| Crystal | Space group | System | Functional | Remark | Result | lab value |
|---|---|---|---|---|---|---|
| AgY<sub>5</sub>Se<sub>8</sub> | I-4, no. 82 | - | vdW-DF2 | - | calculated E<sub>g</sub>^dir 1.925 eV | - |
| AlCd<sub>2</sub>CuTe<sub>4</sub> | I-42m, no. 121 | - | PBE0 | - | calculated E<sub>g</sub>^dir 2.405 eV | - |
| Y<sub>3</sub>Ga<sub>4</sub>N<sub>7</sub> | R3m, no. 160 | - | GGA-PBEsol | - | calculated E<sub>g</sub>^dir 1.309 eV | - |
| CuKCs<sub>4</sub>O<sub>2</sub>Te | P4/mmm, no. 123 | - | WC | - | calculated E<sub>g</sub>^dir 0.845 eV | - |
| Ga4AlInN6 | R3 | +1% biaxial strain in the (11-20) plane | HSE | - | calculated E<sub>g</sub>^dir 2.893 eV; strain energy E<sub>s</sub> 2.637 meV/atom; mean in-plane stress σ<sub>∥</sub> (positive = tensile) 3.630 GPa | - |
| KCsI<sub>2</sub>O<sub>6</sub> | Pm, no. 6 | -0.75% equibiaxial strain in (001) | r²SCAN | - | calculated E<sub>g</sub>^dir 3.057 eV | - |
| AgLiK<sub>2</sub>Br<sub>2</sub>Cl<sub>2</sub> | Pmm2, no. 25 | - | CAM-B3LYP | - | calculated E<sub>g</sub>^dir 7.420 eV; 50th-percentile optical transition energy 13.26 eV | - |
| SrCsCO<sub>3</sub>F | P-6m2, no. 187 | - | DD-PBE0 | - | calculated E<sub>g</sub>^dir 8.169 eV | - |
| SbAs<sub>5</sub>S<sub>3</sub>Se<sub>6</sub> | Cm, no. 8 | -3% [100] uniaxial strain | HSE06+D3(BJ) | - | calculated E<sub>g</sub>^dir 0.904 eV | - |
| Bi<sub>2</sub>ThLi<sub>2</sub> | P-3m1, no. 164 | under 1 GPa | TM | - | calculated E<sub>g</sub>^dir 0.820 eV | - |
| AgKO<sub>2</sub> | C2/m, no. 12 | - | CAM-B3LYP | - | calculated E<sub>g</sub>^dir 6.173 eV | - |
| gold(III) chloride (AuCl<sub>3</sub>) | P2<sub>1</sub>/c, no. 14 | -1% equibiaxial strain in (001) | HSE06+D3 | - | calculated E<sub>g</sub>^dir 2.695 eV | - |
| lanthanum yttrium oxide (LaYO<sub>3</sub>) | Pm-3m, no. 221 | - | HSE | - | calculated E<sub>g</sub>^dir 3.466 eV; 50th-percentile optical transition energy 7.915 eV | - |
| MgCa<sub>4</sub>Te<sub>5</sub> | R-3m, no. 166 | under 1.5 GPa | HSE | - | calculated E<sub>g</sub>^dir 3.151 eV | - |
| Mg3Hg3Se5Te | P3m1 | - | PBEsol0 | - | calculated E<sub>g</sub>^dir 0.831 eV | - |
| CaCu<sub>2</sub>GeS<sub>2</sub>Te<sub>2</sub> | P1, no. 1 | - | HSE | - | calculated E<sub>g</sub>^dir 1.841 eV | - |
| lanthanum stannate (La<sub>2</sub>Sn<sub>2</sub>O<sub>7</sub>) | Fd-3m, no. 227 | +1.5% [110] uniaxial strain | HSEsol | - | calculated E<sub>g</sub>^dir 4.261 eV | unstrained La2Sn2O7 (pyrochlore, Fd-3m): band gap = 4.3 eV |
| ZnCu<sub>2</sub>SiS<sub>2</sub>Se<sub>2</sub> | Fmm2, no. 42 | under 4 GPa | LDA | - | calculated E<sub>g</sub>^dir 1.103 eV | - |
| InTlB<sub>2</sub>O<sub>6</sub> | R-3, no. 148 | -3% equibiaxial strain in (11-20) | GW (G0W0 from PBE) | - | calculated E<sub>g</sub>^dir 4.048 eV | - |
| pyrite-type SiN<sub>2</sub> | - | +2.4% biaxial (001) strain at constant perpendicular cell length | r²SCAN | - | calculated E<sub>g</sub>^dir 6.086 eV | - |
| CdK<sub>2</sub>SiS<sub>4</sub> | I-42m, no. 121 | constrained to the Ag<sub>2</sub>CdSiS<sub>4</sub> lattice | LC-ωPBE | - | calculated E<sub>g</sub>^dir 8.774 eV | - |
| Cd<sub>5</sub>Se<sub>4</sub>Te | R3m, no. 160 | - | HSE | - | calculated E<sub>g</sub>^dir 0.899 eV | CdSe0.8Te0.2 (alloy, P63mc): band gap = 1.56 eV (film, optical absorption) |
| AuS<sub>2</sub>I | C222<sub>1</sub>, no. 20 | - | HSE06+D3 | - | calculated E<sub>g</sub>^dir 1.221 eV | - |
| stannite CdCu<sub>2</sub>GeTe<sub>4</sub> | - | - | HSE | - | calculated E<sub>g</sub>^dir 0.696 eV | - |
| Ag<sub>2</sub>ScNaCl<sub>6</sub> | R3, no. 146 | under 6 GPa | HSE | - | calculated E<sub>g</sub>^dir 4.630 eV | - |
| Ba2HgMoO6 | I4/m | - | HSE | doubtful: two programs disagree under PBEsol | calculated E<sub>g</sub>^dir 3.327 eV | - |
| SnZnNa<sub>2</sub>Se<sub>4</sub> | I-42m, no. 121 | under 4 GPa | WC | - | calculated E<sub>g</sub>^dir 1.257 eV | - |
| Sn<sub>2</sub>Cd<sub>2</sub>MgS<sub>5</sub> | R-3m, no. 166 | constrained to the MgCd<sub>2</sub>Sn<sub>2</sub>Se<sub>5</sub> lattice | revTPSS | - | calculated E<sub>g</sub>^dir 0.743 eV | - |
| Cd2Mg3S3Se2 | Imm2 | +0.8% biaxial strain in the (010) plane | r²SCAN | - | calculated E<sub>g</sub>^dir 2.382 eV | - |
| TeSe<sub>3</sub>O<sub>8</sub> | Pm, no. 6 | +1% [010] uniaxial strain | DD-r2SCANH | - | calculated E<sub>g</sub>^dir 5.660 eV; 50th-percentile optical transition energy 9.073 eV | - |
| Sr2HfPtO6 | C2/m | - | HSE | - | calculated E<sub>g</sub>^dir 3.594 eV | - |
| Ca<sub>8</sub>Te<sub>3</sub>SeCl<sub>8</sub> | C2/m, no. 12 | - | HSE | - | calculated E<sub>g</sub>^dir 2.479 eV | - |